Calculated properties

MgCdHg2S4 (Pm) by hybrid DFT (HSE06) → calculated band gap 1.69 eV
TaNi6Al (P4/mmm) by HISS → calculated band gap 0.00 eV
FePt3 (I4/mmm, No. 139) by DFT (PBEsol) → calculated band gap 0.00 eV
BaSrLa2Ag8 (Immm, No. 71) by hybrid DFT (HSE06) → calculated band gap 0.00 eV
ordered SnS0.5Se1.5 (P-1, No. 2) by HSEsol → calculated band gap 1.02 eV
rock-salt magnesium telluride by hybrid DFT (HSE06) → calculated band gap 1.07 eV [experiment: MgTe (F-43m): band gap = 3.6 eV]
Al4PAsSb2 (Amm2), on the lattice of Ga4PAsSb2 by hybrid DFT (HSE06) → calculated band gap 1.29 eV
tellurium dioxide (C2, No. 5) by hybrid DFT (HSE06) → calculated band gap 4.32 eV [experiment: TeO2 (α, P41212): optical gap = 3.75 eV]
Sn2Si2CGe3 (Amm2, No. 38) by hybrid DFT (HSE06) → calculated band gap 0.00 eV
ZrNiCuSi2 (I-4m2), -2.4% uniaxial strain along [100] by HISS → calculated band gap 0.00 eV
quaternary Heusler MnCoNiSn (F-43m), +0.5% biaxial strain in the (001) plane by PBEsol+DMFT → calculated band gap 0.00 eV
Ti3VRh2Pt2 (Fmmm, No. 69) by DFT (r2SCAN) (remark: not the ground state; doubtful) → calculated band gap 0.00 eV
ordered As2Se1.5Te1.5 (Cm, No. 8), -3% biaxial strain in the (100) plane, other dimensions held by M08-SO → calculated band gap 2.29 eV [experiment: unstrained As2Se1.5Te1.5 (alloy, amorphous): optical gap = 0.94 eV (optical absorption edge)]
AlPbO3 (P-31m, No. 162), on the lattice of AlGeO3 by DFT (PBEsol) → calculated band gap 1.09 eV
YAgTe2 (P-421m) by hybrid DFT (HSE06) → calculated band gap 1.48 eV
YSc2InN4 (P4mm), +1.5% biaxial strain in the (001) plane by DFT-LDA → calculated band gap 0.32 eV
Cd3In2GaSb3S3 (Cm, No. 8) by LC-ωPBE → calculated band gap 4.70 eV
CuZn2GaTe4 (I-42m, No. 121) by hybrid DFT (HSE06) → calculated band gap 1.68 eV
3R-molybdenum diselenide, -3% uniaxial strain along [11-20], other dimensions held by HSE06+D3 → calculated band gap 1.48 eV [experiment: MoSe2 (R3m): optical gap = 1.54 eV (nanostructure, 1 layer, photoluminescence)]
RuNiGe2 (P4/mmm) by DFT-LDA → calculated band gap 0.00 eV
SnZrCl6 (R-3) by HSE12s → calculated band gap 3.17 eV
NaYIn2Cl6 (R3, No. 146) by DD-PBE0 → calculated band gap 5.65 eV
La3CuSnSe7 (P63, No. 173) by hybrid DFT (HSE06) → calculated band gap 2.27 eV
half-Heusler ScPtSb, -1% biaxial strain in the (110) plane by TPSSh → calculated band gap 0.89 eV